DFT (r2SCAN) run on PbMg4SeTe4 in I4/mmm finished: lattice constant a = 4.247 Å, lattice constant c = 29.96 Å, density = 5.493 g/cm³, mean distance to the nearest neighbour = 2.930 Å, shortest distance from Pb to its first shell of neighbours = 3.003 Å, longest distance from Pb to its first shell of neighbours = 3.135 Å
DFT (PBEsol) run on barium aluminum niobate in No. 225 (remark: doubtful) finished: electron effective mass = 0.96 m_e
WC run on ordered Sn0.75Ge0.25O2 in No. 115, +2% equibiaxial strain in (110), other strain components zero finished: calculated smallest direct gap = 1.206 eV
DFT (r2SCAN) run on RuIr5 in No. 65, +3% (001) biaxial strain finished: lowest optical phonon at the zone centre (negative if imaginary) = 91.20 cm⁻¹
hybrid DFT (HSE06) run on Hg2Mg2Se3Te in P-4m2 finished: volume = 29.2 Å³/atom
DFT (PBEsol) run on ordered Sn0.375Si0.625 in No. 215 finished: volume = 25.0 Å³/atom
DFT (r2SCAN) run on CsNa4CuO2Se in No. 123 finished: lowest optical phonon at the zone centre (negative if imaginary) = 33.77 cm⁻¹, mean electronic relative permittivity = 3.535, long-wavelength refractive index (mean over directions) = 1.880
HSE06@PBE run on aurous chloride in No. 141, +3% equibiaxial strain in (001), other strain components zero finished: calculated smallest direct gap = 2.786 eV
PET-OMAD-S (machine-learned potential) run on Cu2AlTlSe4 in I-4 finished: bulk modulus = 62 GPa
DFT (PBEsol) run on orthorhombic copper germanium selenide in No. 44, -1% (010) biaxial strain finished: volume = 20.9 Å³/atom [expt.: unstrained Cu2GeSe3 (Cc): volume = 21.48 Å³/atom (293 K, diffraction)]
DFT (r2SCAN) run on HfNb3C4 in No. 221 finished: lowest optical phonon at the zone centre (negative if imaginary) = 183.8 cm⁻¹
DFT (r2SCAN) run on NaLi4NBr2 in No. 166 finished: hole mass (harmonic mean over directions) = 1.129 m_e
hybrid DFT (HSE06) run on rubidium hexafluoridobromate(V) in No. 166, lattice parameters set to KBrF6 values finished: calculated band gap = 5.31 eV
PET-OMAD-S (machine-learned potential) run on Ca2PI in No. 160 finished: volume = 29.0 Å³/atom [expt.: Ca2PI (R-3m): volume = 29.75 Å³/atom (diffraction)]
DSH run on Cs6AgAu3I2 in I4mm finished: calculated band gap = 1.67 eV
mBJ run on Cs2Al2N2S in No. 12 finished: electron effective mass = 0.56 m_e
DFT (PBEsol) run on SrTiNiAs2 in No. 119 finished: formation energy = -0.91 eV/atom
DFT (PBEsol) run on V4NiPd in No. 65, +3% (001) biaxial strain finished: lowest optical phonon at the zone centre (negative if imaginary) = 63.00 cm⁻¹
hybrid DFT (HSE06) run on RbAuC2 in P4/mmm, -4.5% uniaxial strain along [001] finished: calculated smallest direct gap = 2.648 eV
optB88-vdW run on SrO3 in No. 41 finished: electron effective mass = 1.47 m_e
hybrid DFT (HSE06) run on ZrPdSn in P63mc (remark: doubtful: it includes the strain energy of another functional's geometry) finished: energy relative to the F-43m structure = 64.57 meV/atom
r²SCAN+SOC run on tungsten digermanide in No. 139 finished: volume = 15.1 Å³/atom
HSEsol run on MgZnSSe in R3m finished: calculated band gap = 2.61 eV
HSE03 run on Sn2GePb5 in No. 6, +4.5% equibiaxial strain in (001), other strain components zero finished: calculated band gap = 0.00 eV